SrPd2AuAl2 (Cmmm, no. 65) was studied in DFT (r2SCAN), where its formation energy from the elements equals -0.78 eV per atom.
Within DFT-PBE, TiFeSi (P-62m, no. 189) (no spin) is found to have a volume of 13.0 Å^3/atom. In the lab, TiFeSi (Ima2) shows a volume of 13.23 Å³/atom (diffraction).
Within r²SCAN+U, CaNiF6 (R-3, no. 148) is found to have a formation energy from the elements of -2.59 eV per atom.
Within hybrid DFT (HSE06), Mg2SnF6 (C2) is found to have a formation energy from the elements of -3.17 eV per atom.
CsNiCrCl6 (F-43m, no. 216) was studied in DFT-PBE, where its calculated energy band gap equals 0.29 eV.
MgAlCrO4 (P4122, no. 91) was studied in r²SCAN+U, where its E_AFM − E_FM at the same geometry equals -21.3 meV per magnetic atom, its change in the magnetic energy difference (antiparallel minus parallel) per 1% volume increase equals 1.88 meV per magnetic atom, its ratio of local moment magnitudes in the ferromagnetic state to those in the antiferromagnetic state equals 1.01, its volume change on going from antiparallel to parallel spin order equals 0.22 %, its relative decrease in the AFM stabilization energy for a 1% volume expansion equals 8.8 % and its E_↑↑ − E_↑↓ with the same cell and atomic positions for both spin configurations equals 21 meV per magnetic atom.
Mn2Nb2O9 (P1, no. 1) was studied in r²SCAN+U, where its crystallographic density D_x equals 5.08 g cm⁻³ and its decomposition energy (negative if stable) equals 38 meV per atom.
Hf2Ti3S2 (C2/m, no. 12) was studied in DFT (r2SCAN), where its crystallographic density D_x equals 8.10 g cm⁻³, its decomposition energy (negative if stable) equals 128 meV per atom, its cohesive energy per atom equals 5.58 eV per atom and its D(E_F) equals 0.68 per eV per atom.
ScPdAs (F-43m) was studied in hybrid DFT (HSE06), where its calculated energy band gap equals 0.77 eV.
Within DFT-PBE, K2NaTlSb2 (Ibam, no. 72) is found to have a formation energy from the elements of -0.37 eV per atom.
Ba2AsF (R-3m) was studied in r²SCAN+rVV10, where its volume equals 29.1 Å^3/atom.
Within hybrid DFT (HSE06), Cs2SnI3Br3 (Fmm2, no. 42) is found to have a calculated smallest direct gap of 1.17 eV. Experiment gives Cs2SnI3Br3 (cubic, Fm-3m) a band gap of 1.43 eV.
Within r²SCAN+U, Mn2(SO4)3 (P-1) is found to have a shear modulus of 29.1 GPa and an E-modulus of 73 GPa.
Within DFT (r2SCAN), CaMoO3 (R-3c) is found to have a calculated energy band gap of 0.00 eV.
Within r²SCAN+U, Ti2RuO6 (P42/mnm, no. 136) is found to have a crystallographic density D_x of 5.12 g cm⁻³ and a decomposition energy (negative if stable) of 54 meV per atom.
TiMo2Al (Fm-3m, no. 225) was studied in DFT (r2SCAN), where its magnetic moment equals 0.23 Bohr magnetons per atom.